IrLiTi2 (No. 129) | DFT (PBEsol) | mean atomic volume 16.2 Å³/atom
AlVO3 (R3c) | DFT (r2SCAN) | mean atomic volume 9.3 Å³/atom
BeMgTe2 (No. 29) | r2SCAN+rVV10 | mean atomic volume 27.4 Å³/atom
AlGe2Te5Zn (No. 156) | r2SCAN+rVV10 | mean atomic volume 29.2 Å³/atom
As5Ni6Pb3 (No. 164) | DFT (r2SCAN) | mean atomic volume 17.8 Å³/atom
RaBiO3 (Pm-3m) | r2SCAN+rVV10 | mean atomic volume 16.9 Å³/atom
BC5Cu6N2 (No. 156) | r2SCAN+rVV10 | mean atomic volume 8.7 Å³/atom
ThTiN2 (Cmcm) | DFT (r2SCAN) | mean atomic volume 14.8 Å³/atom
BaBe2N4W (No. 159) | DFT (r2SCAN) | mean atomic volume 13.8 Å³/atom
BaIrK2O4 (No. 119) | DFT (r2SCAN) | mean atomic volume 17.7 Å³/atom
FeGaO3 (No. 12) | hybrid DFT (HSE06) | mean atomic volume 10.9 Å³/atom
Ca7Ti8TcO24 (Pm) | DFT (r2SCAN) | mean atomic volume 11.2 Å³/atom
Ca3LaH9 (Cm) | DFT (r2SCAN) | mean atomic volume 12.8 Å³/atom
Be2CaF6H6N2 (No. 147) | r2SCAN+rVV10 | mean atomic volume 9.3 Å³/atom
Be4MgN3 (No. 164), without spin polarization | DFT (r2SCAN) | mean atomic volume 7.9 Å³/atom
GeMoO5 (No. 85) | r2SCAN+U | mean atomic volume 12.4 Å³/atom
Ag7Ga6Te13 (No. 20) | DFT (r2SCAN) | mean atomic volume 30.7 Å³/atom
thoreaulite (O6SnTa2) | r2SCANh | mean atomic volume 13.1 Å³/atom; vs measured: O6SnTa2 (Cc): volume = 12.85 Å³/atom (diffraction)
O4Tl2W (No. 164) | r2SCAN+rVV10 | mean atomic volume 19.2 Å³/atom
Hf12Re3Os6Ag5 (Cmmm) | DFT (r2SCAN) | mean atomic volume 17.6 Å³/atom
Rb2CuSb (Cmcm) | DFT (r2SCAN) | mean atomic volume 36.3 Å³/atom
TiSi2O6 (P-1) | DFT (r2SCAN) | mean atomic volume 12.6 Å³/atom
O7Ti2W (No. 11) | r2SCAN+rVV10 | mean atomic volume 11.7 Å³/atom
Al5LiSb4Te2 (No. 8) | r2SCAN+rVV10 | mean atomic volume 29.2 Å³/atom